Calculated properties

Task: estimate the DFT-r2SCAN result for Tl3H2F (Immm) (at 1.5 GPa).
Answer: wavenumber of the lowest-lying optical phonon at the Brillouin zone centre (negative if imaginary) -999.8 cm-1

Task: estimate the DFT-PBEsol result for IrPt10Rh (I4/mmm, tetragonal) (under 4.5 GPa).
Answer: wavenumber of the lowest-lying optical phonon at the Brillouin zone centre (negative if imaginary) 55.27 cm-1

Task: estimate the DFT-r2SCAN result for Ag4S3O3 (P1).
Answer: wavenumber of the lowest-lying optical phonon at the Brillouin zone centre (negative if imaginary) 79.50 cm-1

Q: What does DFT-PBEsol give for BaS4Sr3 (Cmmm, orthorhombic)?
A: The wavenumber of the lowest-lying optical phonon at the Brillouin zone centre (negative if imaginary) is 76.42 cm-1, the direction-averaged optical dielectric constant is 4.921 and the static refractive index n(0) averaged over directions is 2.218.

Task: estimate the DFT-r2SCAN result for Ga3In2N5 (I-4m2, tetragonal).
Answer: wavenumber of the lowest-lying optical phonon at the Brillouin zone centre (negative if imaginary) 87.41 cm-1, mean phonon thermal conductivity κ_ph at a temperature of 300 K 76.79 W/(m K), κ_L (⊥ c, 300 K) 91.18 W/(m K) and isotropic average of the lattice thermal conductivity tensor at 300 K in the absence of isotopic disorder 84.05 W/(m K)

Task: estimate the PET-MAD-S 1.6 (machine-learned potential) result for F3TlZn (Pm-3m, cubic).
Answer: wavenumber of the lowest-lying optical phonon at the Brillouin zone centre (negative if imaginary) 76.12 cm-1, mean phonon thermal conductivity κ_ph at a temperature of 300 K 2.136 W/(m K) and isotropic average of the lattice thermal conductivity tensor at 300 K in the absence of isotopic disorder 2.144 W/(m K)

Task: estimate the DFT-HSE06 result for Mg4HgSSe4 (R3m).
Answer: wavenumber of the lowest-lying optical phonon at the Brillouin zone centre (negative if imaginary) 25.05 cm-1

Q: What does DFT-r2SCAN give for PtWZr6 (I4/mmm, tetragonal) (uniaxial [110] strain of -1.6%)?
A: The wavenumber of the lowest-lying optical phonon at the Brillouin zone centre (negative if imaginary) is 98.91 cm-1.

Q: What does SevenNet-l3i5 (machine-learned potential) give for Zr2Fe2Al (Immm) (+1.5% uniaxial strain along [100])?
A: The wavenumber of the lowest-lying optical phonon at the Brillouin zone centre (negative if imaginary) is 131.6 cm-1.

Task: estimate the DFT-PBEsol result for Co2AlGe2 (P-3m1).
Answer: wavenumber of the lowest-lying optical phonon at the Brillouin zone centre (negative if imaginary) 151.7 cm-1

Q: What does PET-MAD-S 1.6 (machine-learned potential) give for CsRbSr2P2 (P4mm)?
A: The wavenumber of the lowest-lying optical phonon at the Brillouin zone centre (negative if imaginary) is 36.06 cm-1.

Q: What does DFT-r2SCAN give for GeSiSn (P3m1, trigonal) (+2% equibiaxial strain in (0001), other strain components zero)?
A: The wavenumber of the lowest-lying optical phonon at the Brillouin zone centre (negative if imaginary) is 49.10 cm-1.

Q: What does SevenNet-l3i5 (machine-learned potential) give for AuHfLi2 (F-43m, cubic)?
A: The wavenumber of the lowest-lying optical phonon at the Brillouin zone centre (negative if imaginary) is 98.51 cm-1.

Q: What does DFT-r2SCAN give for PbSnSeS (Pmm2) (+1% biaxial strain in the (100) plane)?
A: The wavenumber of the lowest-lying optical phonon at the Brillouin zone centre (negative if imaginary) is -124.0 cm-1.

Q: What does PET-OMat-S (machine-learned potential) give for Al2Cu2NiRhTa2 (P-4m2, tetragonal)?
A: The wavenumber of the lowest-lying optical phonon at the Brillouin zone centre (negative if imaginary) is 55.71 cm-1.

Q: What does DFT-PBEsol give for CuGaHg2Te4 (Cm, monoclinic) (at the lattice parameters of CuHg2InTe4)?
A: The wavenumber of the lowest-lying optical phonon at the Brillouin zone centre (negative if imaginary) is 22.96 cm-1.

Q: What does SevenNet-0+D3(BJ) (machine-learned potential) give for B2BaMgO5 (C2, monoclinic) ((100)-plane biaxial strain: +1%)?
A: The wavenumber of the lowest-lying optical phonon at the Brillouin zone centre (negative if imaginary) is 99.57 cm-1.

Task: estimate the DFT-PBEsol result for Al2Fe7 (P-3m1, trigonal) (under 6 GPa).
Answer: wavenumber of the lowest-lying optical phonon at the Brillouin zone centre (negative if imaginary) 146.9 cm-1

Q: What does DFT-PBEsol give for AgTi4 (I4/mmm, tetragonal) (shear strain of +4.5% between the [100] and [001] directions)?
A: The wavenumber of the lowest-lying optical phonon at the Brillouin zone centre (negative if imaginary) is 92.15 cm-1.

Task: estimate the PET-OMAD-S (machine-learned potential) result for WNi4 (I4/m) (-2.4% uniaxial strain along [110]).
Answer: wavenumber of the lowest-lying optical phonon at the Brillouin zone centre (negative if imaginary) 173.9 cm-1

Q: What does DFT-HSE06 give for PtY (P6_3/mmc, hexagonal)?
A: The wavenumber of the lowest-lying optical phonon at the Brillouin zone centre (negative if imaginary) is 103.7 cm-1.

Q: What does SOGGA give for rutile GeO2?
A: The wavenumber of the lowest-lying optical phonon at the Brillouin zone centre (negative if imaginary) is 149.2 cm-1, the direction-averaged optical dielectric constant is 4.384, the static refractive index n(0) averaged over directions is 2.094 and the refractive index difference n_e − n_o is 0.068.
When GeO2 (P42/mnm) is measured, the electronic permittivity is 4.4 (along c) and the refractive index is 2.016 (crystalline, 6-coordinated Ge, at 589 nm, mean over crystal directions if anisotropic). When GeO2 (hexagonal, P3121) is measured, the size of the birefringence is 0.04.

Q: What does DFT-HSE06 give for SrCd2PbTeSe3 (Pm)?
A: The wavenumber of the lowest-lying optical phonon at the Brillouin zone centre (negative if imaginary) is 32.39 cm-1.

Q: What does PET-OMat-S (machine-learned potential) give for CoGa3Y2 (Cm, monoclinic)?
A: The wavenumber of the lowest-lying optical phonon at the Brillouin zone centre (negative if imaginary) is 70.46 cm-1.

Q: What does DFT-PBEsol give for AgAsCl6Fr2 (Fm-3m, cubic) ((001)-plane biaxial strain: -1.2%)?
A: The wavenumber of the lowest-lying optical phonon at the Brillouin zone centre (negative if imaginary) is 39.71 cm-1, the direction-averaged optical dielectric constant is 5.455, the static refractive index n(0) averaged over directions is 2.336 and the refractive index difference n_e − n_o is -0.065.

Q: What does DFT-r2SCAN give for MoN2 (Fd-3m, cubic)?
A: The wavenumber of the lowest-lying optical phonon at the Brillouin zone centre (negative if imaginary) is 52.00 cm-1.

Q: What does DFT-r2SCAN give for AsCl5Fr2 (I4mm, tetragonal)?
A: The wavenumber of the lowest-lying optical phonon at the Brillouin zone centre (negative if imaginary) is 29.72 cm-1, the direction-averaged optical dielectric constant is 2.777, the static refractive index n(0) averaged over directions is 1.666 and the refractive index difference n_e − n_o is -0.121.

Q: What does PET-OMat-S+D3(BJ) (machine-learned potential) give for O2S (P2_12_12_1, orthorhombic) (under 8 GPa)?
A: The wavenumber of the lowest-lying optical phonon at the Brillouin zone centre (negative if imaginary) is 92.62 cm-1.

Task: estimate the DFT-r2SCAN result for GeO4Sn (I-4m2, tetragonal) (under 5 GPa).
Answer: wavenumber of the lowest-lying optical phonon at the Brillouin zone centre (negative if imaginary) 162.3 cm-1 and κ_L (⊥ c, 300 K) 16.45 W/(m K)

Task: estimate the BEEF-vdW result for AlZn3GaSe6 (R3m).
Answer: wavenumber of the lowest-lying optical phonon at the Brillouin zone centre (negative if imaginary) 27.27 cm-1

Task: estimate the DFT-PBEsol result for B2PdTi2 (Cmmm, orthorhombic).
Answer: wavenumber of the lowest-lying optical phonon at the Brillouin zone centre (negative if imaginary) 179.4 cm-1

Q: What does MACE-MPA-0 (machine-learned potential) give for CuInSb (P4/nmm, tetragonal)?
A: The wavenumber of the lowest-lying optical phonon at the Brillouin zone centre (negative if imaginary) is 45.80 cm-1.